Q: What does vdW-DF-cx give for simple cubic germanium?
A: The average DOS within approximately ±0.2 eV of the Fermi level is 0.476 states/eV per atom, the avg. Fermi velocity vF is 14.03 10⁵ m/s, the GH is 22.79 GPa, the E_VRH is 61.33 GPa, the C11 is 144.1 GPa and the C12 is 27.10 GPa.
As measured, Ge (Fd-3m) has a shear modulus of 54.8 GPa and a Young's modulus of 133 GPa (polycrystal, 298 K).

Task: estimate the PET-OMat-S (machine-learned potential) result for CoCu (Fd-3m, cubic).
Answer: vt (polycrystal) 2.804 km s⁻¹ and θD from elastic constants 416.4 K

Q: What does MACE-MPA-0 (machine-learned potential) give for B1 barium selenide?
A: The cell volume per atom is 37 Å^3/atom.
Measurements on it find a volume of 35.94 Å³/atom (diffraction).

Task: estimate the DFT (r2SCAN) result for In2B3N3P2 (Cm).
Answer: mean first-shell distance at the In site 2.153 Å

Q: What does DFT (PBE) give for ordered AlTa0.5Nb0.5O4 (Immm, orthorhombic)?
A: The average electron effective mass is 0.91 m₀.

Task: estimate the DFT (LDA) result for W2Te (P-3m1).
Answer: cell volume per atom 18 Å^3/atom

Q: What does SevenNet-l3i5 (machine-learned potential) give for BiGaRu3Y (P-6m2, hexagonal)?
A: The formation enthalpy is -0.1 eV atom⁻¹.

Task: estimate the PBE+D3 result for CdO4Pb3 (P4mm, tetragonal).
Answer: calculated bandgap 1.4 eV